Simulation summary

DFT-HSE06 gives ScAl3N4 (Pmn21) a calculated bandgap energy of 5.05 eV.
r2SCAN+U gives Sr3(VO)2(AsO4)4 (P1) a formation energy from the elements of -2.19 eV per atom.
DFT-r2SCAN predicts that LiNi<sub>3</sub>H<sub>4</sub> (Pm-3m, no. 221) has a formation energy from the elements of -0.14 eV per atom.
PBE, unrelaxed gives CrClF2 (I41/amd) a mean altermagnetic band splitting calculated with PBE of 0.048 eV, a largest altermagnetic band splitting calculated with PBE of 0.22 eV and a highest magnetic moment on any atomic site at the PBE level of 2.31 μ_B.
DFT-r2SCAN predicts that ZrTiAs2 (P63mc) has a calculated bandgap energy of 0.00 eV.
DFT-HSE06 predicts that CaBe(CO<sub>3</sub>)<sub>2</sub> (C2, no. 5) has an average volume per atom of 13.8 Å3/atom.
r2SCAN+U fit to orders, Monte Carlo predicts that Tl<sub>2</sub>CoPdF<sub>6</sub> (P4/mmm, no. 123) has a Néel point from a spin-model fit to magnetic orders of 555 K.
a learned potential, on a structure that the potential relaxed and DFT didn't gives Na3GeO3 (R-3) an equilibrium volume V<sub>0</sub> from ML force field relaxation only (no DFT relaxation) of 14.49 Å3/atom, a formation energy from a machine-learning potential on its own relaxed structure without DFT relaxation of -1.859 eV per atom and a ML-potential decomposition energy (negative if stable, structure relaxed by the potential and not by DFT) of 49 meV per atom.
DFT-r2SCAN gives RbNbO<sub>3</sub> (Imma, no. 74) a net spin moment of 0.00 μB per atom.
a fit to the RPA's screening (on r2SCAN's bands) predicts that LuBiO3 (Pna21) has a range-separation parameter μ of 1.37 Å⁻¹.
r2SCANh gives LuSBr (R-3m, no. 166) an average volume per atom of 27.8 Å3/atom.
r2SCAN+rVV10 predicts that WICl (P-1, no. 2) has an interchain binding energy of 244 meV/Å.
DFT-r2SCAN predicts that Au<sub>2</sub>In<sub>3</sub>Sb (I-42d, no. 122) has an average volume per atom of 25.4 Å3/atom.
vdW-DF-cx predicts that AsTeCl (P6<sub>3</sub>mc, no. 186) has a calculated smallest direct bandgap minus fundamental bandgap of an isolated layer of 0.34 eV, an ionisation energy of a free-standing layer of 6.23 eV, a vacuum potential step across an isolated monolayer of 1.57 eV, a calculated ΔE<sub>g</sub> (free-standing 1L − bulk) of 0.70 eV and an areal magnetization of an isolated monolayer of 0 μB per nm².
r2SCAN+rVV10 predicts that NaTlO<sub>2</sub> (R-3m, no. 166) has a formation energy from the elements of -1.27 eV per atom.
r2SCAN+rVV10 predicts that KAl(CO<sub>3</sub>)<sub>2</sub> (C2/c, no. 15) has a bulk elastic modulus of 84 GPa.
DFT-PBE gives RbGd<sub>2</sub>F<sub>7</sub> (C2/m, no. 12) a crystal density of 6.00 g cm⁻³, an energy above the lowest-energy combination of other phases of 81 meV per atom and an E<sub>coh</sub> of 5.37 eV per atom.
r2SCAN+rVV10 gives GeSbO<sub>3</sub>Br (R3m, no. 160) an average volume per atom of 22.9 Å3/atom.
RPBE gives NaFePd<sub>2</sub>O<sub>6</sub> (C2/m, no. 12) (compare: mixture) a RPBE equilibrium volume of 13.84 Å3/atom, a formation energy computed using the RPBE functional of -0.694 eV per atom and a largest atomic magnetic moment calculated with the RPBE functional of 1.26 μ_B.
DFT-PBE gives CrV<sub>2</sub>O<sub>6</sub> (P4<sub>2</sub>/mnm, no. 136) a net spin moment of 0.44 μB per atom.
DFT-PBE predicts that CsNbF6 (Cmcm) has a formation energy from the elements of -3.18 eV per atom.
DFT-r2SCAN predicts that CaNiO<sub>2</sub> (R-3m, no. 166) has a crystal density of 4.92 g cm⁻³, an energy above the lowest-energy combination of other phases of 59 meV per atom and an E<sub>coh</sub> of 5.24 eV per atom.
DFT-HSE06 gives CsLuHf<sub>2</sub>O<sub>6</sub> (P-31m, no. 162) a calculated minimum direct energy gap of 6.06 eV.
r2SCAN+rVV10 gives Na<sub>2</sub>LiCuS<sub>2</sub> (P-42m, no. 111) an average volume per atom of 18.0 Å3/atom.
a study of an altermagnet's splitting in HSE06 (with r2SCAN+U's k-mesh correction) gives Fe(HF<sub>2</sub>)F<sub>2</sub> (Cc, no. 9) (remark: from a coarse k-mesh) an average altermagnetic splitting ⟨ΔE⟩ from HSE06 of 0.043 eV.
r2SCAN+rVV10 with independent particles and HSE06's gap gives BiSb<sub>3</sub>O<sub>8</sub> (C2, no. 5) (gap: HSE06, wavelength: 589, thickness: 500) an independent-particle electronic dielectric constant of 4.69.
r2SCAN+rVV10 gives KNaB<sub>2</sub>S<sub>4</sub> (C2, no. 5) an average volume per atom of 20.2 Å3/atom.
DFT-PBEsol predicts that Nb<sub>2</sub>Co<sub>8</sub>Ni<sub>13</sub>B<sub>6</sub> (Fm-3m, no. 225) has a maximum atomic magnetic moment μ<sub>max</sub> of 0.51 μ_B, a magnetic polarization J of 0.21 T, a magnitude of the spin polarization at the Fermi level of 20 % and an energy change from FM to the most stable non-FM ordering of 12 meV per magnetic atom.
Experiment gives Zn3TeO6 (C2/c) a volume of 11.32 Å³/atom (293 K, diffraction). DFT-PBE gives Zn<sub>3</sub>TeO<sub>6</sub> (R-3, no. 148) an average volume per atom of 11.8 Å3/atom.
DFT-r2SCAN predicts that Cu<sub>3</sub>FeS<sub>4</sub> (I-42m, no. 121) has a net spin moment of 0.38 μB per atom.
r2SCAN+U predicts that ZnMn<sub>4</sub>O<sub>8</sub> (Cm, no. 8) has a net spin moment of 0.00 μB per atom.
DFT-r2SCAN gives Na2MgGeS4 (I-4) an energy above the lowest-energy combination of other phases of 19 meV per atom.